Within LDA, YCu4In [F-43m, #216] (remark: doubtful: it includes the strain energy of another functional's geometry) is found to have a ΔE_f of -0.29 eV per atom.
Ba2Sb [I4/mmm, #139] (uniaxial [110] strain of -1%) was studied in HSE06, where its calculated energy band gap equals 0.00 eV.
Within HSE06, Rb4AuBr3 [Cmmm] is found to have a lowest zone-centre optic mode frequency (negative when imaginary) of 28.14 cm^-1.
Measurements on unstrained P (black phosphorus (orthorhombic), Cmce) find a band gap of 0.33 eV (4.4 K, scanning tunneling spectroscopy). Within HSE06+D3(BJ), P [Amm2, #38] (+2% equibiaxial strain in (001)) is found to have a calculated energy band gap of 1.64 eV.
In3GaN3Sb [Pmm2, #25] was studied in LDA, where its calculated energy band gap equals 0.00 eV.
Na2ZnHfSeS3 [Cm, #8] was studied in MS-B86bl, where its harmonic mean of the directional hole effective masses equals 1.441 mₑ.
B2NP [Pmn21] was studied in HSEsol (remark: doubtful), where its electron effective mass equals 0.36 mₑ.
Si4CGe3 [P-4m2] was studied in HSE06 (remark: doubtful: it includes the strain energy of another functional's geometry), where its ΔE_f equals 0.27 eV per atom.
Experimentally, InSe (R3m) has a highest zone-centre phonon of 227 cm⁻¹ (gamma (layered), Raman). γ-InSe was studied in rev-vdW-DF2 (remark: without LO-TO splitting), where its ω_max(Γ) equals 217 cm^-1.
Within r2SCAN, InSbF6 [C2/m, #12] is found to have a static ε_r of 9.6.
MgCdSi2P4 [I-4, #82] was studied in WC, where its electron effective mass equals 0.43 mₑ.
Measurements on HfSe2 (1T, P-3m1) find a smallest direct gap of 2.02 eV (reflectivity). HfSe2 [P21/c, #14] was studied in HSE06, where its calculated E_g (direct) equals 1.642 eV.
SnSi2Ge3 [I-4m2, #119] (uniaxial [001] strain of +1%) was studied in LC-ωPBE, where its calculated energy band gap equals 4.99 eV.
Ti2IrPtGe2 [P-4m2] was studied in PBEsol, where its DOS near E_F (about ±0.4 eV) equals 0.898 states/eV per atom and its mixing enthalpy with respect to F-43m TiPtGe and F-43m TiIrGe equals -0.786 meV/atom.
Within r2SCAN, AgZnAsS4 [I-4, #82] is found to have a static ε_r of 9.5.
Within PBEsol, Na2TeO4 [I4/mmm, #139] is found to have a lowest zone-centre optic mode frequency (negative when imaginary) of 49.74 cm^-1, a ⟨ε_∞⟩ of 3.477, a n_avg (long-wavelength limit, mean over directions) of 1.865 and a birefringence (n_e − n_o) of -0.147.
Within HSE06, Ca5MgLa4 [P2/m, #10] is found to have a V/N of 39.6 A^3/atom.
Mg2BrI3 [Pm] was studied in rVV10, where its harmonic mean of the directional hole effective masses equals 0.674 mₑ, its Voigt–Reuss–Hill shear modulus equals 10.12 GPa, its E_VRH equals 25.86 GPa and its Poisson's ratio (Voigt–Reuss–Hill average) equals 0.278.
Experimentally, TiRh3 (Pm-3m) has a band gap of 0 eV (a metal, no gap). Within HSE06, TiRh3 [R-3m] is found to have a calculated energy band gap of 0.00 eV.
Within HSE06, Cd2HgZn2Se5 [R3m, #160] (constrained to the Cd2HgZn2S5 lattice) is found to have a calculated energy band gap of 1.35 eV.
In experiments on MnNi2Sb (Fm-3m), the saturation moment per atom is 0.88 μB (L2_1). Within r²SCAN+SOC, Heusler MnNi2Sb [Fm-3m, #225] is found to have a net magnetization of 1.08 Bohr magnetons per atom.
Al3B2P3N2 [R3m, #160] was studied in BLYP (remark: doubtful: it includes the strain energy of another functional's geometry), where its ΔE_f equals -0.36 eV per atom.
When SrMoO4 (I41/a) is measured, the refractive index is 1.91 (at 589 nm). Within SOGGA11, scheelite-type SrMoO4 [I41/a, #88] is found to have a ⟨ε_∞⟩ of 3.385, a n_avg (long-wavelength limit, mean over directions) of 1.840 and a birefringence (n_e − n_o) of 0.005.
PbMgCd2TeSSe2 [P1, #1] was studied in PBEsol+SOC (remark: doubtful: it includes the strain energy of another functional's geometry), where its mixing enthalpy with respect to Cm PbCd3TeSSe2 and Cm PbMg3TeSSe2 equals 1.331 meV/atom.
Within MS2, NiAg2Sn2 [P-6m2, #187] is found to have a calculated energy band gap of 0.00 eV.
Ti3VW2Rh3Ga3 [Imm2, #44] was studied in PBEsol (remark: not the ground state), where its DOS near E_F (about ±0.4 eV) equals 0.979 states/eV per atom, its spin polarisation of the electronic states near the Fermi level equals -6.54 %, its Voigt–Reuss–Hill shear modulus equals 68.99 GPa, its E_VRH equals 185.0 GPa, its max. Γ phonon freq. (computed cell) equals 270.7 cm^-1 and its largest single-site spin moment (m_max) equals 2.238 μB.
LiCuGa2Se4 [I-4, #82] (uniaxial [110] strain of +0.75%) was studied in r2SCAN, where its V/N equals 22.5 A^3/atom.
Ca2PdCuN2 [Pmmm, #47] was studied in HSE06, where its calculated energy band gap equals 0.00 eV.
La2AlSbTe6 [Cm] was studied in MACE-MPA-0+D3(BJ) (machine-learned potential) (remark: without LO-TO splitting), where its ω_max(Γ) equals 231 cm^-1.
Within HSE06, CdZn4Se4Te [Imm2, #44] (under 2 GPa) is found to have a V/N of 24.5 A^3/atom.
Within r2SCAN, Y3Zn2 [Cmmm, #65] is found to have a calculated density of 5.133 g/cm^3, a mean nearest-neighbor separation of 2.901 Å, an a-axis lattice constant of 4.379 Å, a b-axis lattice constant of 15.33 Å, a unit-cell parameter c of 3.832 Å and an average distance from the Zn site to its 9 nearest neighbors of 2.979 Å.
YMoO3 [Pnma] (+2.4% uniaxial strain along [001]) was studied in r²SCAN+D3(BJ)-ATM (remark: not the ground state), where its largest single-site spin moment (m_max) equals 1.912 μB.